Calculated properties

PET-OMat-S (machine-learned potential) gives SrZn₂P [I-4m2] a formation enthalpy of -0.43 eV/atom.
r²SCAN gives La₂GaSn₂Ge [P-6m2] a formation enthalpy of -0.67 eV/atom.
PBEsol gives YVO₄ [I4₁/amd] a formation enthalpy of -3.13 eV/atom.
PBEsol predicts that BaWO₄ [I4₁/amd] has a formation enthalpy of -2.67 eV/atom. As measured, BaWO4 (I41/a) has a formation enthalpy of -407.7 kcal/mol, or -2.947 eV/atom (298 K).
MACE-MPA-0 (machine-learned potential) predicts that Zr₂Co [I4/mcm] has a formation enthalpy of -0.26 eV/atom. Measurements on it find a formation enthalpy of -79.3 kJ/mol (by direct synthesis calorimetry).
PBEsol predicts that Nb₄B₂SnP [P-6m2] has a formation enthalpy of -0.71 eV/atom.
WC predicts that NaAu₃ZrSe₄ [P-43m] has a formation enthalpy of -0.51 eV/atom.
r²SCAN predicts that Ge₃P₄ [P-43m] has a formation enthalpy of 0.03 eV/atom.
r2SCAN+SOC gives NaPt₂Se₃ [R-3m] a formation enthalpy of -0.64 eV/atom.
r²SCAN gives Ag₂Au₂SnPbO₄ [C2] a formation enthalpy of -0.63 eV/atom.
RPA@r2SCAN predicts that AlPS₂Se₂ [P1] has a formation enthalpy of -0.64 eV/atom.
HSE06 predicts that CdZn₄S₄Se [I-4m2] (remark: doubtful: it includes the strain energy of another functional's geometry) has a formation enthalpy of -0.90 eV/atom.
r2SCAN+rVV10 gives Rh₂CuTi₃ [Cmmm] a formation enthalpy of -0.57 eV/atom.
RPA@r2SCAN predicts that CaSiSeO₆ [P312] has a formation enthalpy of -2.16 eV/atom.
r2SCAN+rVV10 gives ZrVSe₂Te₂ [P2/m] a formation enthalpy of -0.96 eV/atom.
PBEsol predicts that Cs₅HBr₄ [C2/m] has a formation enthalpy of -1.55 eV/atom.
MS-PBEl predicts that Au₃Ag [Pmm2] has a formation enthalpy of -0.03 eV/atom.
optPBE-vdW predicts that HfTi2S5Se [P3m1] has a formation enthalpy of -1.51 eV/atom.
SevenNet-0 (machine-learned potential) predicts that Sc₃Sb₂Te [P-3m1] has a formation enthalpy of -1.10 eV/atom.
SG4 predicts that AgInSeTe [R3m] has a formation enthalpy of -0.21 eV/atom.
optB88-vdW gives Mg₄Pt₃AuAl₂ [C2] (remark: doubtful: it includes the strain energy of another functional's geometry) a formation enthalpy of -0.82 eV/atom.
HSE06 predicts that Pd₅Ag₄ [I4/mmm] has a formation enthalpy of -0.10 eV/atom.
r²SCAN predicts that Ca₄PBiO [I4mm] has a formation enthalpy of -1.81 eV/atom.
RPA@r2SCAN gives AgInSn₂ [P4/mmm] a formation enthalpy of 0.08 eV/atom.
PBEsol predicts that Ge₁₁C₅ [P3m1] has a formation enthalpy of 1.04 eV/atom.
HSE06 gives Sc₃Zr [Pmm2] (remark: doubtful: it includes the strain energy of another functional's geometry) a formation enthalpy of 0.00 eV/atom.
PBEsol gives AlGa₃N₂PAs [Cm] a formation enthalpy of -0.31 eV/atom.
RPA@r2SCAN gives Sc₃As₂ [R-3m] a formation enthalpy of -1.06 eV/atom.
AM05 predicts that NiCuAl₂ [P4/mmm] has a formation enthalpy of -0.46 eV/atom.
HSE06 gives RbPt₂Se₃ [R-3m] a formation enthalpy of -0.82 eV/atom.
r²SCAN predicts that YPdAu₄ [F-43m] has a formation enthalpy of -0.51 eV/atom.
LDA predicts that CaRu₂C₂ [Fddd] (remark: doubtful: it includes the strain energy of another functional's geometry) has a formation enthalpy of -0.10 eV/atom.